Simulation summary

r2SCAN run on ZnAuLa2 [P4/mmm] finished: density of states within about 0.2 eV of the Fermi level = 0.782 states/eV per atom, mean Fermi velocity = 3.793 10⁵ m/s
PBE run on Nb5VN3 [Cm], -1.5% biaxial strain in the (001) plane finished: density of states within about 0.2 eV of the Fermi level = 0.440 states/eV per atom, energy relative to the unstrained cell = 8.474 meV/atom, mean in-plane stress, positive in tension = -6.980 GPa
HSE06@PBE run on Sr2PbSnF8 [P4mm], on the lattice of Ba2PbSnF8 finished: calculated band gap = 4.6 eV
PBEsol+SOC run on rock-salt HfC [Fm-3m] (remark: doubtful: it includes the strain energy of another functional's geometry) finished: energy of formation = -1.0 eV/atom; vs experiment: formation enthalpy = -230.1 kJ/mol (298 K)
r2SCAN+rVV10 run on rock salt SnSb [Fm-3m] finished: energy of formation = 0.0 eV/atom
PBE run on ordered Mg0.5Zn0.5O [P3m1], under uniaxial strain of -1.6% in the [11-20] direction finished: lowest optical phonon at the zone centre (negative if imaginary) = 127.8 cm⁻¹, mean electronic relative permittivity = 3.758
PBEsol run on Sn2Fe3Mo3 [Amm2], under uniaxial strain of -2.4% in the [001] direction finished: longest distance from Sn to its first shell of neighbours = 2.866 Å, mean transverse strain = 0.787 %
PBE run on cubic NbN finished: density of states within about 0.2 eV of the Fermi level = 0.497 states/eV per atom, mean Fermi velocity = 8.185 10⁵ m/s, energy relative to the WC type structure = 174.9 meV/atom
PBEsol run on Cs2PbO3 [Cmcm] finished: volume = 22 Å³/atom
r2SCAN run on face-centered cubic Ru finished: volume = 14 Å³/atom; vs experiment: Ru (P63/mmc): volume = 13.57 Å³/atom (diffraction)
SCAN run on WS2, sheet finished: lowest optical phonon at the zone centre (negative if imaginary) = 303.1 cm⁻¹
MS2 run on cubic PbTiO3 [Pm-3m], at 6 GPa finished: volume = 12 Å³/atom; vs experiment: PbTiO3 (P4mm) at ambient pressure: volume = 12.68 Å³/atom (298 K, diffraction)
mBJ run on NbBiSr2O6 [I4/m], P = 2.5 GPa finished: mean electron mass = 0.67 m_e
non-SCC DFTB (tight binding) run on alpha-quartz SiO2 [P3121], -1% biaxial strain in the (0001) plane finished: energy relative to the unstrained cell = 0.595 meV/atom, mean in-plane stress, positive in tension = -0.797 GPa
LDA run on Al2GaInN4 [I-4] finished: volume = 11 Å³/atom
r2SCAN run on PtIr [R-3m] finished: volume = 15 Å³/atom
PBE+D3(BJ) run on ordered HfS1.2Se0.8 [Cm], (001) plane strained biaxially by -3% finished: lattice constant a = 30.57 Å, lattice constant b = 3.540 Å, lattice constant c = 5.991 Å, density = 7.174 g/cm³, mean distance to the nearest neighbour = 2.546 Å, shortest distance from Hf to its first shell of neighbours = 2.508 Å
PBEsol run on hexagonal La2O2S, (0001) plane strained biaxially by +0.75% finished: calculated band gap = 3.0 eV
GFN1-xTB (tight binding) run on ordered Ge0.25Si0.75 [Pmc21], [001]–[100] shear strain: +2.25% finished: lowest optical phonon at the zone centre (negative if imaginary) = 64.51 cm⁻¹
vdW-DF-C09 run on GaSc2N3 [P-3m1], (0001) plane strained biaxially by -2.25% finished: lowest optical phonon at the zone centre (negative if imaginary) = 134.5 cm⁻¹
PET-MAD-S 1.6 (machine-learned potential) run on SnSiO4 [Cmmm] finished: lowest optical phonon at the zone centre (negative if imaginary) = 152.1 cm⁻¹
LDA run on Ta3Ti3C4 [P3m1] (remark: doubtful: it includes the strain energy of another functional's geometry) finished: energy of formation = -0.6 eV/atom
LDA run on LaZrBr2 [R3m], +1% biaxial strain in the (0001) plane (remark: doubtful: the average over energy may be far from the value at the Fermi level itself, and can even change the other way) finished: density of states within about 0.2 eV of the Fermi level = 1.135 states/eV per atom
PBE+D3(BJ) run on WMoSe4 [Pmmn], +0.5% biaxial strain in the (010) plane finished: hole mass (harmonic mean over directions) = 0.860 m_e, energy relative to the unstrained cell = 0.620 meV/atom, mean in-plane stress, positive in tension = 1.110 GPa
PBE0@PBE run on CaF2 [Fm-3m] finished: calculated band gap = 10.0 eV; vs experiment: band gap = 12.0 eV (298 K)
PBE run on Sn2AlGaMn2 [P4mm], AFM, alternating (001) planes finished: density of states within about 0.4 eV of the Fermi level = 0.606 states/eV per atom, largest spin moment on one atom = 2.613 μB, energy relative to the ferromagnetic start = 14.83 meV per Mn atom
HSE06 run on PtO2, sheet finished: ionization energy = 8.4 eV
Stillinger-Weber (force field) run on ordered ZnS0.5Se0.5 [Ima2] finished: energy relative to the P-4m2 order = 1.190 meV/atom
LDA run on ordered ZrS1.5Te0.5 [Pmn21], (010) plane strained biaxially by -1% (remark: doubtful) finished: density of states within about 0.4 eV of the Fermi level = 0.408 states/eV per atom
PBE+D3(BJ) run on CuS2 [Pnnm] finished: volume = 16 Å³/atom; vs experiment: CuS2 (P21): volume = 15.50 Å³/atom (293 K, diffraction)
r2SCAN run on InZr3N4 [Pm-3m] finished: energy of formation = -1.3 eV/atom
HSE06@PBE run on InAlGa2O6 [R3], (0001) plane strained biaxially by -1% finished: calculated smallest direct gap = 4.223 eV